Simulation summary

## CsGeI3 [Pm-3m], constrained to the CsSnI3 lattice
PET-OMAD-S (machine-learned potential) results
B0: 9 GPa

## CoAgGe2 [Pmn21]
GGA-PBE results
a: 2.973 Å
lattice constant b: 6.701 Å
c-axis lattice parameter: 6.736 Å
mass density: 7.721 g/cm^3
average nearest-neighbor distance: 2.450 Å

## Sr2ZrNbO6 [P4/mmm], initial space group P4/mmm
GGA-PBEsol results
electronic DOS in a window of about ±0.2 eV centered on the Fermi energy: 0.212 states/eV per atom

## RuCoNi2Al4 [R-3m], (0001) biaxial strain, ε = -1.6%
PET-OMat-S (machine-learned potential) results
strain energy per atom: 7.416 meV atom⁻¹
avg. in-plane stress (+ = tension): -6.145 GPa

## TiCu [P-6m2], pressure: 1.5 GPa
MACE-MPA-0 (machine-learned potential) results
volume: 14.4 A^3/atom
measured: TiCu (P4/mmm) at ambient pressure: volume 14.08 Å³/atom (diffraction)

## PbSnTe2 [P4/mmm], +2.4% uniaxial strain parallel to [001]
WC results
volume: 32.9 A^3/atom

## B6P [R-3m], pressure: 3 GPa
GGA-PBE results
ΔV/V0: -1.460 %

## SnPBr [P3m1]
HSE06@PBE results
calculated bandgap energy: 1.27 eV

## ordered GaTe0.5Se0.5 [P-3m1], (0001) biaxial strain, ε = +3.6%
PET-OMAD-S+D3(BJ) (machine-learned potential) results
strain energy per atom: 19.19 meV atom⁻¹
avg. in-plane stress (+ = tension): 3.120 GPa

## WMo2S6 [Cm]
PBE+D3(BJ) results
volume: 17.2 A^3/atom

## ordered MnSe0.5Te0.5 [P-6m2], (11-20) biaxial strain, ε = -1%
LDA results
volume: 19.2 A^3/atom

## Ru5Mo3 [R32]
AM05 results
calculated bandgap energy: 0.00 eV

## ordered Si1.5Ge0.5C [Cmc21], pressure: 4 GPa
GGA-PBEsol results
volume: 12.7 A^3/atom

## LiBiO3 [R3c]
GGA-PBEsol results
remark: doubtful
static dielectric constant: 18.1

## Li2TaNbS6 [R3], (0001) biaxial strain, ε = -2%
HSE06@PBE results
calculated bandgap energy: 1.68 eV

## B1-MoN
GGA-PBE results
mass density: 8.951 g/cm^3
average nearest-neighbor distance: 2.169 Å
a: 4.337 Å
minimum nearest-neighbour distance for Mo: 2.169 Å
measured: MoN (B1 (NaCl type), Fm-3m): a = 4.213 Å (film, epitaxial, stoichiometric, reactive dc sputtered); MoN (hexagonal): density 9.18 g/cm³ (theoretical density)